r²SCAN predicts that RbTiF5 in Pmma, orthorhombic has a net spin moment of 0.00 μB per atom.
r2SCAN+rVV10 gives tetragonal CaPb$_{2}$Cl$_{6}$ in I4/mmm, No. 139 a net spin moment of 0.00 μB per atom.
r²SCAN predicts that Rb2Li2ZrTe4 in P42/mcm has a net spin moment of 0.00 μB per atom.
r2SCANh gives rhombohedral Li$_{2}$AgFeF$_{6}$ in R3, No. 146 a net spin moment of 0.00 μB per atom.
r²SCAN gives tetragonal CaPdBN in P4/nmm, No. 129 a net spin moment of 0.00 μB per atom.
r²SCAN predicts that orthorhombic KHCl$_{2}$ in Pnnm, No. 58 has a net spin moment of 0.00 μB per atom.
r2SCAN+rVV10 predicts that hexagonal Dy$_{3}$CuSiSe$_{7}$ in P6$_{3}$, No. 173 (remark: 4f moments left out) has a net spin moment of 0.00 μB per atom.
r2SCAN+rVV10 predicts that BaPtGa3 in I4mm has a net spin moment of 0.00 μB per atom.
r2SCAN+rVV10 predicts that rhombohedral KZrS$_{2}$ in R-3m, No. 166 has a net spin moment of 0.00 μB per atom.
r2SCAN+U predicts that monoclinic Li$_{2}$Co$_{3}$O$_{6}$ in C2/m, No. 12 has a net spin moment of 0.00 μB per atom.
GGA-PBEsol gives C2HN3 in Cmc21 a net spin moment of 0.00 μB per atom.
r²SCAN gives cubic ScFe$_{2}$ in Fd-3m, No. 227 a net spin moment of 1.11 μB per atom. In the lab, ScFe2 (P63/mmc) shows a net moment of 0.967 μB/atom (at 4.2 K, by magnetometry).